Calculated properties

| Crystal | Symmetry | System | experimental value | Functional | Remark | Computed energy gap [eV] |
|---|---|---|---|---|---|---|
| BaAuPb3 | I4mm, tetragonal | - | - | HSE06 | - | 0.00 |
| AgSb3 | P4/mmm, tetragonal | - | - | HSE06 | doubtful: it relaxed to a cell whose proportions differ from the given one's by over 8% | 0.00 |
| In2Sb2Te5Se | Pm, monoclinic | - | - | HISS | doubtful | 0.42 |
| CaMgPd2Si2 | P-3m1, trigonal | - | - | HSE06 | - | 0.00 |
| SrNb2O6 | C2/m, monoclinic | - | SrNb2O6 (P21/c): band gap = 4.18 eV (powder, UV-vis diffuse reflectance absorption edge) | HSE06 | - | 5.21 |
| RbK2ReO4 | I-4, tetragonal | +1.6% biaxial strain in the (001) plane, other dimensions held | - | LC-ωPBE | - | 9.15 |
| ordered PtAl0.75Ga0.25 | Im-3m, cubic | - | - | HSE06 | - | 0.00 |
| GaScIn2N4 | Cmmm, orthorhombic | - | - | GW (G0W0 from HSE06) | - | 2.00 |
| MgZn3SSe3 | P3m1 | - | - | r2SCAN | - | 2.20 |
| AgAl4 | R-3m, rhombohedral | -2% uniaxial strain along [11-20] | - | HSE06 | - | 0.00 |
| SrAgSCl | P4/nmm | -1.2% uniaxial strain along [001] | - | HSE06 | - | 2.12 |
| BaGaN | P4/nmm, tetragonal | on the lattice of SrGaN | - | vdW-DF3-opt2 | - | 0.00 |
| Ta6Nb | R-3, rhombohedral | - | - | WC | - | 0.00 |
| H4NiO2Br2 | C2/m, monoclinic | - | - | HISS | - | 4.39 |
| Mg2HfPt3 | P4/mmm, tetragonal | - | - | r2SCAN+SOC | - | 0.00 |
| TaGeSb | P4/nmm | - | - | vdW-DF-cx | - | 0.00 |
| Cs4Na2AsP | P-6m2, hexagonal | - | - | PBEsol | - | 0.43 |
| 3R-CuGaO2 | - | +1% biaxial strain in the (10-10) plane | unstrained CuGaO2 (R-3m): band gap = 2.55 eV (powder, optical absorption) | HSE06 | - | 2.31 |
| Sc2Si2O7 | P21/c, monoclinic | on the lattice of Y2Si2O7 | - | HSE06 | - | 6.04 |
| SrCaMgBiSb | Cmc21, orthorhombic | - | - | HSE06 | - | 0.82 |
| BeCd3Te4 | Amm2 | - | - | LC-ωPBE | - | 6.57 |
| Zn2AuCu | P4/mmm, tetragonal | - | - | PBEsol | - | 0.00 |
| Y2In | P63/mmc, hexagonal | -1.2% uniaxial strain along [1-100] | - | mBEEF | - | 0.00 |
| Pb3SnSTe3 | R3m, rhombohedral | -1% uniaxial strain along [0001] | - | HSE06 | - | 0.75 |
| MgMoO4 | I41/amd, tetragonal | - | MgMoO4 (C2/m): optical gap = 4.97 eV (the energy at which the edge's Urbach tails converge, from 100 to 500 K, by optical absorption, on a single crystal) | DD-r2SCANH | - | 6.56 |
| TaWInC | P-6m2 | - | - | rev-vdW-DF2 | - | 0.00 |
| InGaS3 | Cmc21, orthorhombic | - | InGaS3 (P61): band gap = 2.73 eV (imaging spectroscopic ellipsometry) | HSE06+D3 | - | 2.91 |
| Zr2V3Mn | R-3m, rhombohedral | - | - | r2SCAN | - | 0.00 |
| CoNi3Ga4Ge4 | I-42m, tetragonal | -1.2% uniaxial strain along [110] | - | r2SCAN+rVV10 | - | 0.00 |
| Na2AgBi | Cmcm | - | - | TASK | - | 1.44 |
| V2RhC | P63/mmc | - | - | HSE06 | - | 0.00 |
| MgHg3SeTe3 | R3m, rhombohedral | - | - | B3PW91 | - | 0.99 |